Relaxed structures from a DFT study of interstitial Cu in Sb2S3 (Pnma)

They can include metastable forms and reference structures, such as a clean host or a free molecule. Learned potentials proposed many of the starting structures, and made any amorphous part.

A periodic cell (CuS72Sb48, charge -3), relaxed in r2SCAN+rVV10:
121
Lattice="0 11.4668 -11.2231 0 -11.4668 -11.2231 -11.522 0 -11.2231" pbc="T T T"
Sb -11.472 3.063 -29.913
Sb -9.604 -1.205 -28.127
S -7.522 1.377 -27.174
S -7.67 -2.265 -26.344
Sb -9.86 2.801 -26.135
S -9.579 -5.155 -25.514
S -9.796 6.15 -25.411
S -5.843 0.616 -24.281
S -9.697 0.705 -24.287
Sb -5.743 -3.152 -24.152
Sb -9.598 -3.051 -23.872
S -11.483 -8.052 -23.495
S -7.761 3.584 -23.413
S -11.511 3.588 -23.077
S -7.619 -4.23 -22.777
S -11.428 -4.309 -22.699
S -7.701 7.2 -22.74
Sb -11.485 1.032 -22.553
Sb -3.935 1.192 -22.555
Sb -7.745 1.277 -22.564
Sb -9.541 -6.926 -21.699
S -5.729 -1.26 -21.678
Sb -5.772 4.6 -21.7
S -1.707 -1.386 -21.575
S -9.836 -1.326 -21.627
Sb -9.585 4.64 -21.571
S -9.535 10.022 -21.374
S -5.766 2.303 -20.784
S -9.585 -9.185 -20.677
S -1.892 2.257 -20.747
S -9.518 2.397 -20.525
Sb -4.291 -2.734 -20.271
Sb -11.444 -2.564 -20.277
Sb -7.248 -2.65 -20.253
Sb -7.64 8.891 -20.15
S -11.503 -6.281 -19.968
S -7.703 -6.264 -19.913
S -3.789 5.149 -19.939
S -3.933 -6.186 -19.808
S -11.482 5.287 -19.767
S -7.534 5.256 -19.846
S -3.997 -0.732 -18.624
S -11.403 -0.562 -18.608
S -7.509 -0.612 -18.637
S -0.048 -0.581 -18.637
S -7.642 10.902 -18.611
Sb -7.605 -8.351 -18.399
Sb -3.897 3.06 -18.384
Sb -11.475 3.18 -18.42
Sb -7.676 3.181 -18.449
S -1.981 -3.574 -17.797
S -9.454 -3.541 -17.798
S -9.584 7.988 -17.833
S -5.714 8.021 -17.825
S -5.776 -3.599 -17.48
S -9.648 -7.246 -17.225
S -1.89 4.211 -17.238
S -5.812 -7.169 -17.099
S -1.904 -7.224 -17.108
S -9.508 4.265 -17.104
S -5.666 4.296 -17.11
Sb -9.543 -1.254 -16.938
Sb -1.895 -1.301 -16.897
Sb -5.707 -1.086 -16.81
Sb -5.75 10.318 -16.827
Sb -11.511 -4.569 -16.081
S -4.117 1.269 -16.088
Sb -7.761 6.9 -16.059
Sb -3.874 6.919 -16.118
Sb -7.555 -4.634 -16
Sb -3.808 -4.626 -15.975
Sb 0 -4.611 -16.044
S -0.014 1.33 -15.97
S -3.803 -10.028 -15.765
S -7.677 1.414 -15.768
S -11.477 1.437 -15.749
S -0.003 -2.29 -15.158
S -11.471 -2.279 -15.144
S -3.785 9.169 -15.094
Sb -1.635 2.914 -14.96
S -3.761 -2.374 -14.928
S -7.762 -2.461 -14.792
Sb -5.793 -8.861 -14.737
Sb -5.695 2.529 -14.73
Sb -1.882 -8.897 -14.538
Sb -9.57 2.526 -14.466
S -5.75 6.249 -14.356
S -1.834 6.265 -14.27
S -5.7 -5.297 -14.178
S -1.786 -5.247 -14.22
Cu -0.032 4.613 -13.892
S -1.916 -10.939 -13.032
S -9.512 0.481 -12.995
S -5.618 0.547 -13.002
S -1.805 0.648 -13.018
Sb -9.593 -3.202 -12.823
Sb -5.743 -3.194 -12.82
Sb -1.886 -3.18 -12.785
Sb -1.875 8.384 -12.579
S -3.833 -7.985 -12.252
S -7.626 3.441 -12.213
S -3.723 3.544 -12.123
S -3.89 7.199 -11.563
S -3.746 -4.267 -11.488
S -0.076 7.144 -11.381
Sb -0.032 -10.344 -11.287
Sb -7.553 1.167 -11.294
Sb -3.693 1.219 -11.34
Sb -1.965 -6.93 -10.511
Sb -5.694 4.577 -10.408
Sb -1.873 4.636 -10.323
S -5.736 -1.446 -10.154
S -1.908 -1.443 -10.125
S -5.726 2.31 -9.445
S -1.935 2.401 -9.237
Sb -0.013 8.888 -9.072
Sb -3.82 -2.547 -8.869
S -3.803 -0.509 -7.377
Sb -3.772 3.173 -7.25
S -1.895 -3.443 -6.63
Sb -1.857 -1.189 -5.645

A periodic cell (CuS36Sb24, charge -3), relaxed in r2SCAN+rVV10:
61
Lattice="0 0 -11.2231 0 -11.4668 0 -11.522 0 0" pbc="T T T"
Sb -1.776 -6.884 -10.502
Sb -5.572 -6.857 -10.41
Sb -9.486 -6.661 -10.397
S -9.661 -1.482 -10.156
S -5.701 -1.43 -10.058
S -2.002 -1.413 -10.14
S -1.851 -9.14 -9.482
S -5.689 -9.134 -9.404
S -9.557 -9.067 -9.317
Sb -11.519 -2.661 -8.874
Sb -7.793 -2.667 -8.84
Sb -3.877 -2.686 -8.75
S -3.749 -6.256 -8.62
S -7.616 -6.231 -8.604
S 0 -6.231 -8.608
Sb -7.721 -8.466 -7.526
S -7.709 -0.531 -7.489
S -0.082 -0.547 -7.473
S -3.788 -0.582 -7.415
Sb -11.507 -8.393 -7.317
Sb -3.734 -8.388 -7.213
S -9.656 -3.427 -6.817
S -5.779 -3.427 -6.784
S -1.919 -3.513 -6.619
S -9.555 -7.287 -6.007
S -5.702 -7.235 -6.007
S -1.873 -7.226 -5.92
Sb -9.644 -1.228 -5.68
Sb -5.821 -1.222 -5.67
Sb -1.929 -1.096 -5.639
Sb -0.256 -4.538 -4.878
S -3.634 -10.182 -4.789
S -7.667 -10.162 -4.703
S -0.05 -10.135 -4.739
Sb -3.909 -4.661 -4.73
Sb -7.663 -4.637 -4.72
S -7.71 -2.256 -4.011
S -3.94 -2.279 -4.016
S -11.459 -2.296 -3.945
Sb -9.382 -8.672 -3.776
Sb -6.073 -8.446 -3.822
Sb -1.892 -8.925 -3.673
S -2.01 -5.102 -3.14
S -9.458 -5.255 -3.005
S -5.833 -5.151 -3.029
Cu -7.753 -6.842 -2.763
S -5.78 -10.901 -1.754
S -1.861 -10.898 -1.8
S -9.524 -10.842 -1.818
Sb -9.539 -3.256 -1.251
Sb -5.234 -2.316 -1.191
Sb -2.301 -2.634 -1.135
S -11.441 -7.919 -0.969
S -3.82 -7.94 -0.972
S -7.641 -7.901 -0.725
Sb -11.475 -10.242 -0.18
S -11.462 -4.329 -0.197
S -3.867 -4.311 -0.206
Sb -7.699 -10.346 -0.147
Sb -3.847 -10.257 -0.128
S -7.778 -4.398 -0.036

A periodic cell (CuS72Sb48, charge -3), relaxed in r2SCAN+rVV10:
121
Lattice="0 11.4668 -11.2231 0 -11.4668 -11.2231 -11.522 0 -11.2231" pbc="T T T"
Sb -11.464 3.155 -29.735
Sb -9.565 -1.185 -28.124
S -11.5 1.407 -26.994
S -7.696 1.417 -26.954
S -7.653 -2.234 -26.449
S -11.455 -2.356 -26.319
Sb -9.612 2.543 -25.719
S -9.387 -5.252 -25.492
S -9.66 6.285 -25.522
S -9.671 0.506 -24.214
S -5.733 0.509 -24.197
Sb -9.502 -3.244 -23.838
Sb -5.268 -2.565 -23.589
S -7.696 3.401 -23.498
S -11.433 -7.917 -23.398
S -7.624 7.143 -22.745
S -11.308 7.085 -22.554
Sb -11.36 -10.206 -22.514
S -7.838 -4.354 -22.483
Sb -7.741 1.173 -22.494
Sb -3.721 1.169 -22.532
Sb -9.701 4.609 -21.7
Sb -5.687 4.559 -21.683
Sb -9.515 -6.771 -21.539
S -9.624 -1.473 -21.392
S -9.618 10.023 -21.404
S -5.679 -1.477 -21.301
S -1.977 -1.438 -21.343
S -9.591 2.284 -20.678
S -5.797 2.281 -20.708
S -1.877 2.306 -20.713
S -9.622 -9.074 -20.517
Sb -7.803 -2.694 -20.124
Sb -11.422 8.841 -20.125
Sb -7.635 8.921 -20.06
Sb -3.839 -2.682 -19.944
S -11.482 5.155 -19.873
S -7.672 5.217 -19.949
S -3.863 5.174 -19.935
S -3.741 -6.231 -19.782
S -7.671 -6.195 -19.741
Sb -7.706 3.049 -18.759
S -7.649 -0.558 -18.691
S -0.063 -0.52 -18.657
S -7.734 10.992 -18.666
S -3.781 -0.598 -18.604
Sb -7.695 -8.315 -18.397
Sb -3.76 3.066 -18.425
S -9.644 8.053 -17.963
S -5.778 8.094 -18.024
S -5.74 -3.469 -17.911
S -9.602 -3.445 -17.947
S -1.907 -3.51 -17.827
S -5.785 4.217 -17.277
S -9.569 4.202 -17.224
S -1.969 4.262 -17.15
S -5.732 -7.26 -17.08
S -9.629 -7.235 -17.106
S -1.861 -7.221 -17.09
Sb -9.694 -1.207 -16.903
Sb -5.877 -1.217 -16.887
Sb -1.912 -1.126 -16.853
Sb -5.734 10.283 -16.884
Sb -0.106 -4.536 -16.181
Sb -3.93 -4.591 -16.057
S -3.567 1.296 -16.08
Sb -7.851 -4.609 -16.033
S -7.661 1.323 -15.973
Sb -3.829 6.787 -16.002
Sb -7.588 6.895 -16.03
S -3.851 -10.095 -15.754
S -3.904 9.171 -15.266
S -7.718 -2.288 -15.193
S -3.87 -2.326 -15.099
Sb -9.332 2.841 -14.978
Sb -6.047 2.969 -15.035
Sb -1.965 2.589 -14.804
Sb -1.866 -8.919 -14.725
Sb -5.76 -8.928 -14.533
S -1.923 -5.222 -14.374
S -5.834 -5.207 -14.331
S -5.795 6.301 -14.309
S -1.986 6.35 -14.342
Cu -7.696 4.62 -13.952
S -1.806 -10.909 -12.98
S -2.036 0.592 -13.018
S -9.477 0.674 -13.023
S -5.828 0.683 -13.03
Sb -1.907 -3.176 -12.866
Sb -5.766 -3.17 -12.788
Sb -9.629 -3.189 -12.569
Sb -2.348 8.886 -12.367
S -3.813 -8.015 -12.219
S -0.042 3.472 -12.183
S -3.908 3.568 -12.11
S -7.642 3.62 -11.886
S -3.839 -4.294 -11.61
S -0.031 -4.326 -11.586
Sb -7.649 1.123 -11.384
S -3.823 7.09 -11.429
Sb -3.962 1.22 -11.325
Sb -0.162 1.16 -11.304
Sb -1.829 -6.897 -10.481
Sb -1.948 4.564 -10.441
S -1.911 -1.458 -10.251
Sb -5.701 4.65 -10.319
S -5.762 -1.464 -10.195
S -1.931 2.299 -9.455
S -5.703 2.399 -9.284
Sb -0.071 -2.583 -8.932
Sb -3.848 -2.529 -8.894
S -0.097 -6.197 -8.608
S -3.819 -0.484 -7.472
S -0.027 -0.543 -7.465
Sb -3.868 3.128 -7.224
Sb -0.048 3.056 -7.166
S -1.923 -3.471 -6.693
Sb -1.926 -1.191 -5.678
Sb -0.173 -4.58 -4.794
S -0.144 1.336 -4.723
S -0.006 -2.244 -3.979

A periodic cell (CuS36Sb24, charge +3), relaxed in HSE06:
61
Lattice="0 0 -11.2231 0 -11.4668 0 -11.522 0 0" pbc="T T T"
Sb -11.365 -10.231 -11.047
Sb -9.291 -6.993 -10.541
Sb -5.462 -7.044 -10.355
Sb -1.619 -6.877 -10.337
S -2.54 -1.102 -10.322
S -5.96 -1.603 -10.203
S -9.676 -1.544 -10.11
Cu -3.727 -10.847 -9.464
S -9.473 -9.267 -9.509
S -5.512 -9.365 -9.408
S -1.73 -9.128 -9.354
Sb -7.801 -2.67 -8.903
Sb -4.017 -2.549 -8.93
S -7.462 -6.466 -8.735
S -11.32 -6.254 -8.685
Sb -0.002 -2.472 -8.664
S -3.712 -6.269 -8.626
S -3.992 -0.513 -7.473
S -7.788 -0.602 -7.417
S -0.198 -0.406 -7.361
Sb -11.375 -8.252 -7.18
Sb -7.593 -8.373 -7.085
Sb -3.675 -8.269 -7.126
S -9.921 -3.307 -6.858
S -5.8 -3.423 -6.649
S -2.054 -3.425 -6.566
S -5.685 -7.259 -5.856
S -9.43 -7.212 -5.892
S -1.75 -7.196 -5.877
Sb -9.772 -1.088 -5.737
Sb -6.045 -1.212 -5.63
Sb -2.038 -1.231 -5.471
Sb -3.998 -4.497 -4.959
Sb -0.198 -4.548 -4.856
Sb -7.8 -4.597 -4.722
S -3.764 -9.955 -4.6
S -11.416 -10.061 -4.5
S -7.61 -10.092 -4.508
S -7.867 -2.24 -4.017
S -0.117 -2.255 -3.932
S -3.953 -2.326 -3.848
Sb -5.694 -8.82 -3.502
Sb -1.81 -8.859 -3.396
Sb -9.518 -8.994 -3.207
S -5.938 -5.185 -3.151
S -1.994 -5.218 -3.17
S -9.698 -5.143 -3.106
S -5.666 -10.997 -1.87
S -1.827 -10.97 -1.916
S -9.517 -10.978 -1.677
Sb -2.033 -3.252 -1.669
Sb -9.703 -3.228 -1.457
Sb -5.874 -3.226 -1.5
S -3.682 -7.972 -1.125
S -11.42 -8.058 -0.926
S -7.522 -8.112 -0.929
Sb -3.734 -10.279 -0.645
S -3.943 -4.348 -0.398
S -7.778 -4.376 -0.276
S -0.116 -4.285 -0.316
Sb -7.624 -10.378 -0.001

A periodic cell (CuS36Sb24, charge +2, net moment 1 μB), relaxed in HSE06:
61
Lattice="0 0 -11.2231 0 -11.4668 0 -11.522 0 0" pbc="T T T"
Sb -11.363 -10.271 -11.168
Sb -9.374 -6.974 -10.542
Sb -5.528 -7.073 -10.39
Sb -1.721 -6.938 -10.375
S -5.912 -1.566 -10.152
S -9.72 -1.475 -10.129
S -2.197 -1.317 -10.104
S -9.504 -9.268 -9.567
S -5.542 -9.345 -9.405
Cu -3.465 -10.843 -9.343
S -1.712 -9.175 -9.349
Sb -7.831 -2.595 -8.864
Sb -4.019 -2.62 -8.867
S -7.539 -6.403 -8.768
Sb -0.144 -2.429 -8.804
S -11.367 -6.296 -8.736
S -3.721 -6.277 -8.67
S -7.814 -0.568 -7.372
S -3.962 -0.559 -7.425
S -0.147 -0.454 -7.335
Sb -11.393 -8.26 -7.167
Sb -7.596 -8.321 -7.13
Sb -3.712 -8.246 -7.123
S -9.793 -3.38 -6.675
S -5.843 -3.407 -6.627
S -2.025 -3.409 -6.58
S -9.451 -7.161 -5.917
S -5.698 -7.2 -5.911
S -1.765 -7.175 -5.903
Sb -9.774 -1.15 -5.668
Sb -6.039 -1.205 -5.584
Sb -2.05 -1.207 -5.52
Sb -3.978 -4.521 -4.871
Sb -0.134 -4.516 -4.9
Sb -7.815 -4.547 -4.797
S -7.647 -10.046 -4.56
S -3.796 -9.938 -4.62
S -11.422 -10.02 -4.538
S -3.95 -2.306 -3.854
S -0.129 -2.271 -3.895
S -7.797 -2.245 -3.927
Sb -5.723 -8.857 -3.443
Sb -1.835 -8.883 -3.374
Sb -9.538 -8.947 -3.263
S -2.011 -5.199 -3.157
S -5.893 -5.182 -3.14
S -9.688 -5.139 -3.127
S -1.851 -11.004 -1.972
S -5.709 -10.987 -1.94
S -9.509 -10.952 -1.729
Sb -2.019 -3.248 -1.638
Sb -9.694 -3.217 -1.493
Sb -5.853 -3.239 -1.512
S -3.727 -8.037 -1.136
S -11.456 -8.076 -0.989
S -7.536 -8.099 -0.949
Sb -3.762 -10.352 -0.607
S -7.779 -4.349 -0.294
S -3.916 -4.322 -0.336
S -0.096 -4.282 -0.308
Sb -7.621 -10.351 -0.012

A periodic cell (CuS36Sb24, charge +1), relaxed in HSE06:
61
Lattice="0 0 -11.2231 0 -11.4668 0 -11.522 0 0" pbc="T T T"
Sb -9.595 -6.965 -10.484
Sb -5.729 -6.975 -10.376
Sb -1.938 -6.977 -10.371
S -9.618 -1.473 -10.154
S -5.786 -1.481 -10.186
S -1.929 -1.476 -10.184
S -9.606 -9.227 -9.501
S -5.824 -9.232 -9.415
S -1.866 -9.239 -9.414
Sb -3.855 -2.552 -8.955
Sb -7.69 -2.534 -8.885
Sb -0.021 -2.528 -8.88
S -11.511 -6.307 -8.732
S -7.687 -6.309 -8.733
S -3.834 -6.271 -8.669
Cu -3.857 -10.134 -8.631
S -3.849 -0.563 -7.413
S -7.689 -0.529 -7.382
S -0.006 -0.528 -7.376
Sb -11.492 -8.259 -7.156
Sb -7.676 -8.26 -7.158
Sb -3.819 -8.123 -6.93
S -9.598 -3.393 -6.612
S -5.747 -3.38 -6.604
S -1.929 -3.38 -6.602
S -9.583 -7.157 -5.922
S -5.806 -7.092 -5.869
S -1.83 -7.093 -5.862
Sb -9.608 -1.146 -5.65
Sb -5.83 -1.154 -5.606
Sb -1.863 -1.163 -5.586
Sb -11.511 -4.501 -4.86
Sb -7.675 -4.496 -4.866
Sb -3.831 -4.476 -4.843
S -3.862 -9.882 -4.557
S -7.708 -9.986 -4.529
S -0.013 -9.981 -4.526
S -7.675 -2.24 -3.908
S -3.84 -2.249 -3.862
S -0.005 -2.239 -3.909
Sb -9.62 -8.925 -3.269
Sb -5.803 -8.885 -3.263
Sb -1.916 -8.883 -3.255
S -5.762 -5.156 -3.137
S -1.9 -5.154 -3.134
S -9.594 -5.132 -3.148
S -5.79 -10.974 -1.862
S -1.914 -10.973 -1.858
S -9.611 -10.94 -1.755
Sb -5.749 -3.215 -1.572
Sb -1.894 -3.214 -1.564
Sb -9.584 -3.216 -1.523
S -7.662 -8.082 -0.955
S -3.846 -8.11 -1.005
S -0.024 -8.085 -0.959
Sb -3.858 -10.436 -0.3
S -11.492 -4.317 -0.319
S -7.668 -4.316 -0.321
S -3.818 -4.293 -0.335
Sb -11.504 -10.329 0
Sb -7.735 -10.332 -0.009

A periodic cell (CuS36Sb24, net moment 1 μB), relaxed in HSE06 with forces of up to 0.10 eV/Å left:
61
Lattice="0 0 -11.2231 0 -11.4668 0 -11.522 0 0" pbc="T T T"
Sb -7.714 -10.266 -11.221
Sb -0.046 -10.272 -11.215
Sb -1.846 -6.923 -10.468
Sb -9.559 -6.899 -10.443
Sb -5.735 -6.918 -10.434
S -1.72 -1.363 -10.395
S -5.79 -1.556 -10.216
S -9.632 -1.394 -10.174
S -5.738 -9.166 -9.474
S -1.887 -9.17 -9.498
S -9.572 -9.13 -9.448
Sb -4.467 -3.602 -9.338
Cu -3.641 -1.087 -9.293
Sb -0.053 -2.458 -8.984
Sb -7.762 -2.48 -8.91
S -3.781 -6.362 -8.718
S -11.495 -6.246 -8.718
S -7.64 -6.245 -8.706
S -7.713 -0.496 -7.39
S -0.029 -0.51 -7.362
Sb -11.48 -8.226 -7.186
Sb -7.643 -8.237 -7.192
S -3.837 -0.308 -7.215
Sb -3.8 -8.324 -6.994
S -9.604 -3.404 -6.58
S -5.771 -3.37 -6.621
S -1.944 -3.378 -6.58
S -9.556 -7.166 -5.942
S -5.72 -7.15 -5.907
S -1.868 -7.139 -5.903
Sb -9.668 -1.153 -5.657
Sb -5.743 -1.103 -5.705
Sb -1.99 -1.112 -5.643
Sb -7.737 -4.531 -4.855
Sb -3.832 -4.469 -4.902
Sb -0.07 -4.49 -4.894
S -7.671 -9.988 -4.529
S -0.002 -9.971 -4.513
S -3.832 -9.881 -4.497
S -3.872 -2.246 -3.886
S -11.504 -2.286 -3.846
S -7.692 -2.321 -3.814
Sb -9.593 -8.934 -3.263
Sb -5.797 -8.889 -3.236
Sb -1.877 -8.847 -3.221
S -5.761 -5.186 -3.156
S -9.613 -5.188 -3.149
S -1.94 -5.134 -3.141
Sb -5.862 -3.17 -1.753
S -9.575 -10.912 -1.747
S -5.745 -10.898 -1.729
S -1.919 -10.863 -1.741
Sb -9.591 -3.199 -1.652
Sb -1.823 -3.126 -1.62
S -11.481 -8.006 -0.982
S -7.67 -8.018 -0.958
S -3.825 -7.991 -0.988
S -11.511 -4.276 -0.362
S -3.828 -4.336 -0.445
S -7.678 -4.242 -0.362
Sb -3.861 -10.223 -0.004

A periodic cell (CuS36Sb24, charge -1), relaxed in HSE06 with forces of up to 0.16 eV/Å left:
61
Lattice="0 0 -11.2231 0 -11.4668 0 -11.522 0 0" pbc="T T T"
Sb -7.689 -10.254 -11.209
Sb -3.86 -10.203 -11.168
Sb -1.84 -6.925 -10.493
Sb -9.561 -6.913 -10.43
Sb -5.716 -6.831 -10.362
S -1.716 -1.329 -10.419
S -5.786 -1.473 -10.27
S -9.661 -1.386 -10.233
S -5.75 -9.153 -9.473
S -1.891 -9.162 -9.496
S -9.564 -9.137 -9.427
Sb -4.601 -3.731 -9.328
Cu -3.634 -1.329 -9.225
Sb -7.68 -2.541 -9.098
Sb -0.052 -2.449 -9.044
S -3.778 -6.364 -8.706
S -11.493 -6.256 -8.715
S -7.642 -6.259 -8.672
S -7.688 -0.546 -7.439
S -0.029 -0.518 -7.38
Sb -7.643 -8.269 -7.182
Sb -11.478 -8.235 -7.177
S -3.825 -0.315 -7.246
Sb -3.801 -8.358 -6.937
S -9.603 -3.427 -6.593
S -5.768 -3.389 -6.596
S -1.949 -3.387 -6.564
S -9.553 -7.177 -5.943
S -5.718 -7.157 -5.903
S -1.867 -7.132 -5.905
Sb -5.749 -1.085 -5.78
Sb -9.631 -1.17 -5.7
Sb -1.969 -1.118 -5.643
Sb -7.761 -4.51 -4.858
Sb -3.844 -4.453 -4.867
Sb -0.095 -4.468 -4.902
S -7.669 -9.967 -4.505
S -0.006 -9.95 -4.518
S -3.83 -9.856 -4.487
S -11.492 -2.261 -3.879
S -3.865 -2.236 -3.855
S -7.711 -2.307 -3.819
Sb -9.594 -8.92 -3.246
Sb -5.805 -8.864 -3.199
Sb -1.863 -8.827 -3.208
S -9.617 -5.174 -3.135
S -5.783 -5.171 -3.14
S -1.927 -5.117 -3.125
S -9.589 -10.904 -1.752
S -5.74 -10.877 -1.72
S -1.913 -10.852 -1.75
Sb -9.61 -3.174 -1.66
Sb -5.822 -3.146 -1.746
Sb -1.832 -3.106 -1.566
S -11.479 -8.002 -0.968
S -7.678 -8.015 -0.97
S -3.815 -7.984 -0.973
S -3.832 -4.333 -0.471
S -11.512 -4.286 -0.343
S -7.681 -4.191 -0.342
Sb -0.053 -10.309 -0.013

A periodic cell (CuS36Sb24, charge -2, net moment 1 μB), relaxed in HSE06 with forces of up to 0.12 eV/Å left:
61
Lattice="0 0 -11.2231 0 -11.4668 0 -11.522 0 0" pbc="T T T"
Sb -1.917 -6.87 -10.474
Sb -9.59 -6.908 -10.371
Sb -5.787 -6.896 -10.444
S -5.826 -1.312 -10.383
S -1.753 -1.306 -10.416
S -9.642 -1.404 -10.269
S -9.625 -9.172 -9.509
S -5.791 -9.177 -9.546
S -1.933 -9.111 -9.546
Sb -7.369 -2.908 -9.383
Cu -3.747 -1.262 -9.351
Sb -4.472 -3.801 -9.265
Sb -0.016 -2.437 -9.136
S -3.888 -6.276 -8.783
S -7.696 -6.279 -8.702
S -0.002 -6.244 -8.711
S -7.673 -0.611 -7.383
S -0.019 -0.509 -7.394
S -3.86 -0.401 -7.277
Sb -11.511 -8.201 -7.075
Sb -7.655 -8.232 -6.983
Sb -3.449 -8.866 -6.723
S -9.646 -3.438 -6.53
S -5.73 -3.436 -6.49
S -1.929 -3.399 -6.514
S -9.606 -7.09 -5.892
S -1.861 -7.084 -5.901
S -5.913 -7.123 -5.763
Sb -9.54 -1.145 -5.762
Sb -5.833 -1.113 -5.735
Sb -1.932 -1.099 -5.709
Sb -11.483 -4.459 -4.838
Sb -7.671 -4.537 -4.826
Sb -3.765 -4.481 -4.843
S -7.723 -9.958 -4.512
S -3.852 -9.891 -4.458
S -0.034 -9.879 -4.519
S -7.695 -2.277 -3.813
S -3.833 -2.285 -3.776
S -11.516 -2.279 -3.745
Sb -5.895 -8.737 -3.316
Sb -9.635 -8.886 -3.189
Sb -1.811 -8.77 -3.1
S -1.916 -5.159 -3.052
S -9.577 -5.142 -3.055
S -5.791 -5.133 -3.104
S -9.634 -10.913 -1.785
S -5.757 -10.806 -1.799
S -1.937 -10.85 -1.781
Sb -5.75 -3.028 -1.814
Sb -9.65 -3.076 -1.637
Sb -1.837 -3.099 -1.637
S -0.014 -8.026 -1.074
S -7.726 -8.006 -1.011
S -3.841 -7.934 -1.005
S -3.895 -4.319 -0.464
S -7.641 -4.207 -0.376
S -11.503 -4.233 -0.341
Sb -11.51 -10.316 -0.009
Sb -7.636 -10.258 -0.002
Sb -3.863 -10.182 -0.033

A periodic cell (CuS36Sb24, charge -3), relaxed in HSE06:
61
Lattice="0 0 -11.2231 0 -11.4668 0 -11.522 0 0" pbc="T T T"
Sb -1.81 -6.804 -10.458
Sb -5.827 -6.87 -10.41
S -5.835 -1.267 -10.387
S -1.752 -1.287 -10.429
Sb -9.656 -6.853 -10.326
S -9.636 -1.374 -10.278
S -9.572 -9.171 -9.587
S -5.806 -9.173 -9.607
S -1.98 -9.084 -9.636
Sb -7.312 -2.936 -9.407
Cu -3.75 -1.222 -9.372
Sb -4.43 -3.792 -9.262
Sb -0.002 -2.438 -9.19
S -0.014 -6.304 -8.759
S -3.93 -6.242 -8.777
S -7.714 -6.24 -8.697
S -0.003 -0.525 -7.395
S -7.67 -0.631 -7.343
S -3.843 -0.415 -7.27
Sb -3.256 -9.035 -6.758
Sb -7.695 -8.165 -6.845
Sb -0.339 -8.678 -6.714
S -9.653 -3.468 -6.527
S -5.713 -3.444 -6.478
S -1.903 -3.422 -6.5
S -1.913 -7.027 -5.864
S -9.583 -7.089 -5.77
S -5.933 -7.033 -5.701
Sb -9.531 -1.174 -5.744
Sb -5.862 -1.138 -5.668
Sb -1.926 -1.101 -5.735
Sb -7.638 -4.64 -4.837
Sb -11.452 -4.501 -4.849
Sb -3.753 -4.501 -4.831
S -7.733 -9.932 -4.517
S -3.798 -9.93 -4.454
S -0.075 -9.921 -4.498
S -7.678 -2.286 -3.842
S -3.821 -2.29 -3.782
S -11.503 -2.312 -3.725
Sb -5.865 -8.748 -3.274
Sb -9.592 -8.771 -3.249
Sb -1.941 -8.722 -3.058
S -5.777 -5.12 -3.086
S -9.552 -5.132 -3.032
S -1.92 -5.148 -3.026
S -9.679 -10.851 -1.853
S -5.748 -10.849 -1.86
S -1.912 -10.828 -1.801
Sb -5.75 -2.997 -1.808
Sb -1.84 -3.067 -1.657
Sb -9.634 -3.037 -1.672
S -7.702 -8.011 -1.151
S -3.869 -7.958 -1.127
S -0.022 -7.968 -1.063
S -3.906 -4.283 -0.465
S -11.487 -4.177 -0.361
S -7.614 -4.191 -0.388
Sb -7.652 -10.23 -0.062
Sb -3.856 -10.169 -0.077
Sb -11.465 -10.266 -0.029

A periodic cell (CuS36Sb24, charge +3), relaxed in DD-RSH-CAM with forces of up to 0.11 eV/Å left:
61
Lattice="0 0 -11.2231 0 -11.4668 0 -11.522 0 0" pbc="T T T"
Sb -11.355 -10.235 -11.074
Sb -9.305 -6.977 -10.553
Sb -5.474 -7.028 -10.378
Sb -1.628 -6.873 -10.348
S -2.475 -1.171 -10.26
S -5.944 -1.589 -10.182
S -9.7 -1.527 -10.109
S -9.458 -9.265 -9.529
Cu -3.698 -10.882 -9.435
S -5.525 -9.35 -9.437
S -1.715 -9.127 -9.368
Sb -7.814 -2.653 -8.892
Sb -4.022 -2.597 -8.916
S -7.467 -6.447 -8.742
S -11.314 -6.257 -8.694
Sb -0.04 -2.464 -8.675
S -3.705 -6.258 -8.638
S -7.798 -0.591 -7.405
S -4.005 -0.559 -7.429
S -0.217 -0.409 -7.353
Sb -11.367 -8.263 -7.187
Sb -7.582 -8.368 -7.096
Sb -3.669 -8.264 -7.14
S -9.93 -3.311 -6.848
S -5.833 -3.439 -6.643
S -2.059 -3.428 -6.564
S -9.422 -7.209 -5.895
S -5.671 -7.247 -5.87
S -1.743 -7.2 -5.887
Sb -9.786 -1.097 -5.717
Sb -6.043 -1.221 -5.626
Sb -2.064 -1.227 -5.48
Sb -4.004 -4.51 -4.938
Sb -0.195 -4.545 -4.862
Sb -7.811 -4.59 -4.725
S -3.754 -9.953 -4.615
S -11.415 -10.057 -4.506
S -7.594 -10.091 -4.51
S -7.883 -2.245 -3.996
S -3.97 -2.324 -3.85
S -0.122 -2.263 -3.919
Sb -5.68 -8.817 -3.503
Sb -1.807 -8.85 -3.402
Sb -9.512 -8.985 -3.217
S -2.011 -5.211 -3.17
S -9.709 -5.157 -3.098
S -5.942 -5.19 -3.147
S -5.638 -10.991 -1.874
S -1.818 -10.973 -1.922
S -9.504 -10.972 -1.686
Sb -2.039 -3.242 -1.659
Sb -9.713 -3.224 -1.463
Sb -5.88 -3.219 -1.499
S -3.677 -7.963 -1.127
S -7.518 -8.104 -0.937
S -11.407 -8.05 -0.94
Sb -3.712 -10.264 -0.633
S -3.95 -4.356 -0.394
S -7.782 -4.367 -0.277
S -0.129 -4.287 -0.31
Sb -7.598 -10.371 -0.003
